DFT results

Task: estimate the DFT (PBE) result for ordered Pt₂Si₀.₇₅Ge₀.₂₅ [P4/mmm, #123].
Answer: computed band gap 0.00 eV

Q: What does MACE-MPA-0 (machine-learned potential) give for the (010) surface of ScIn2Cu3O6 [C2/m] (14.8 Å film)?
A: The surface energy is 0.86 J/m².

Experimentally, NiSi2 (Fm-3m) has a work function of 5.03 eV.
Q: What does r2SCAN meta-GGA give for NiSi₂(111) surface [Fm3̄m, #225] (15.7 Å film)?
A: The work function is 4.71 eV.

Q: What does DFT (PBE) give for a B substitutional on Al (BAl) in Sc₂AlN₃ [Cmc2₁, #36] (1 in 6) (remark: doubtful: it includes the strain energy of another functional's geometry)?
A: The substitution energy is 1.85 eV.

Q: What does MACE-MPA-0 (machine-learned potential) give for a Cr substitutional on Mo (CrMo) in NbMoS₂Se₂ [P6̄m2, #187] (1 in 4) (remark: doubtful: it includes the strain energy of another functional's geometry)?
A: The substitution energy is 1.28 eV.

Task: estimate the revTPSS result for HgCd₃S₂Se₂ [P3m1, #156].
Answer: computed widest gap near the Fermi level 0.399 eV and computed gap between filled and empty levels 0.399 eV

Q: What does DFT (PBEsol) give for Pb₃CdTe₄(112̄0) surface [R3̄m, #166] (4.5 Å film)?
A: The surface energy is 0.22 J/m².

Task: estimate the DFT (PBE) result for a neutral S-site vacancy (VS) (next to 3 Hf) in HfSnS₂Se₂ [P3m1, #156] (24-atom cell, from the pure elements) (remark: doubtful: it includes the strain energy of another functional's geometry).
Answer: formation energy 4.09 eV

In experiments on bulk AlP (phase not stated), the band gap is 2.45 eV (approximate).
Q: What does HSE06@PBE give for the (11-20) surface of wurtzite AlP [P63mc] (9.7 Å film)?
A: The computed band gap is 2.62 eV.

As measured, AuZn (Pm-3m) has a volume of 15.58 Å³/atom (diffraction).
Q: What does r2SCAN+D4 give for AuZn [R3̄m, #166]?
A: The volume is 15.5 Å³ per atom.

Q: What does revPBE give for RhCo₃ [P6̄m2, #187]?
A: The computed band gap is 0.00 eV.

Q: What does DFT (PBEsol) give for Ga₆N₅P [Cm, #8]?
A: The formation energy is -0.42 eV per atom.